Compound & Symmetry & Method & Result & expt. \\
\hline
CMn3P & Cmcm, No. 63 & r2SCAN+rVV10 & largest site-resolved magnetic moment 2.53 μB; saturation magnetic polarisation J_s 0.00 T; magnitude of the spin polarisation P at the Fermi energy 0.00 %; energetic preference for ferromagnetism over the lowest-lying alternative ordering -12.9 meV per magnetic atom & - \\
K4Nb4O24Sr4Tc3Ti & P-43m, No. 215 & r²SCAN & theoretical density 5.31 g/cm3; cohesive energy E_c 5.93 eV/atom & - \\
BaAl2O4 (barium aluminate) & Pmmn, No. 59 & r²SCAN & total magnetic moment per atom 0.0 Bohr magnetons per atom & - \\
FeSi2W & Pbam, No. 55 & r²SCAN & cell volume per atom 12 A^3/atom & - \\
Al3P3N8 & P4332 & HSE06 & calculated band gap 4.6 eV & - \\
AlS5ScZn2(10-11) surface & R3m, No. 160 & r2SCAN+rVV10 & surface energy per unit area 0.6 J/m2 & - \\
SrIn2Bi & P4/mmm & r²SCAN & theoretical density 7.24 g/cm3; energy above the convex hull of competing phases 81 meV/atom; cohesive energy E_c 2.70 eV/atom; density of states at the Fermi level 0.41 per eV per atom & - \\
LaInGa2O6 & Ibca & r2SCAN+rVV10 & cell volume per atom 13 A^3/atom & - \\
TiIn2C & Cmcm & r²SCAN & theoretical density 6.56 g/cm3; energy above the convex hull of competing phases 160 meV/atom; cohesive energy E_c 4.60 eV/atom; density of states at the Fermi level 0.36 per eV per atom & - \\
CO6Zr2 & P-1, No. 2 & r2SCAN+rVV10 & cell volume per atom 13 A^3/atom & - \\
cubic pyrochlore thulium pyrogermanate & - & r²SCAN & cell volume per atom 11 A^3/atom & Tm2Ge2O7 (P41212): volume 12.78 Å³/atom (diffraction) \\
O13Si4V4 & P-1, No. 2 & r2SCAN+U & cell volume per atom 11 A^3/atom & - \\